DFT results

[DFT-r2SCAN] hexagonal BaHOCl (space group #186) (remark: without LO-TO splitting): highest optical phonon frequency at Γ = 3770 1/cm
[DFT-PBEsol] rhombohedral Ga5Zn3 (space group #166) (remark: without LO-TO splitting): highest optical phonon frequency at Γ = 229 1/cm
[DFT-PBEsol] orthorhombic CsLi2Cl3 (space group #71), at the lattice parameters of Li2TlCl3 (remark: without LO-TO splitting): highest optical phonon frequency at Γ = 382 1/cm
[HSE12s] tetragonal CuTa2 (space group #139) (remark: without LO-TO splitting): highest optical phonon frequency at Γ = 199 1/cm
[DFT-r2SCAN] monoclinic ordered Si0.5Ge0.5 (space group #4) (remark: without LO-TO splitting): highest optical phonon frequency at Γ = 472 1/cm [expt.: Si0.5Ge0.5 (diamond-type random alloy, Fd-3m): highest zone-centre phonon 490 cm⁻¹ (film, 300 K, Raman scattering)]
[DFT-PBEsol] fluorite-type In2Au, (110) biaxial strain, ε = -0.5% (remark: without LO-TO splitting): highest optical phonon frequency at Γ = 122 1/cm
[DFT-r2SCAN] α-Li2O, shear strain of +2.25% between the [001] and [110] directions (remark: without LO-TO splitting): highest optical phonon frequency at Γ = 549 1/cm [expt.: unstrained Li2O (antifluorite, Fm-3m): highest zone-centre phonon 520 cm⁻¹ (powder, Raman spectroscopy)]
[DFT-HSE06] spinel Ni2GeO4, at 4 GPa (remark: without LO-TO splitting): highest optical phonon frequency at Γ = 790 1/cm
[HSE03] cubic CuCo2Nb (space group #225), at the lattice parameters of NbCo2Al (remark: doubtful; without LO-TO splitting): highest optical phonon frequency at Γ = 250 1/cm
[SevenNet-l3i5 (machine-learned potential)] TaAl3 (space group Pm-3m) (remark: without LO-TO splitting): highest optical phonon frequency at Γ = 306 1/cm
[PET-OMAD-S (machine-learned potential)] orthorhombic HgAg2SiSe2Te2 (space group #42) (remark: without LO-TO splitting): highest optical phonon frequency at Γ = 366 1/cm
[PET-OMAD-S (machine-learned potential)] monoclinic Ni2CuPt3Nb6 (space group #12), at 5 GPa (remark: without LO-TO splitting): highest optical phonon frequency at Γ = 264 1/cm
[DFT-PBEsol] tetragonal ordered TaTiGe0.5Si0.5 (space group #99) (remark: without LO-TO splitting): highest optical phonon frequency at Γ = 419 1/cm
[DFT-r2SCAN] tetragonal SiSe2 (space group #122), at 3 GPa (remark: without LO-TO splitting): highest optical phonon frequency at Γ = 461 1/cm [expt.: SiSe2 (bulk chain structure of edge-sharing tetrahedra, Ibam) at ambient pressure: highest zone-centre phonon 515 cm⁻¹ (Raman)]
[PET-MAD-S 1.6 (machine-learned potential)] cubic MgGeF6 (space group #225) (remark: without LO-TO splitting): highest optical phonon frequency at Γ = 698 1/cm
[DFT-PBEsol] monoclinic SnSrS3 (space group #12) (remark: without LO-TO splitting): highest optical phonon frequency at Γ = 346 1/cm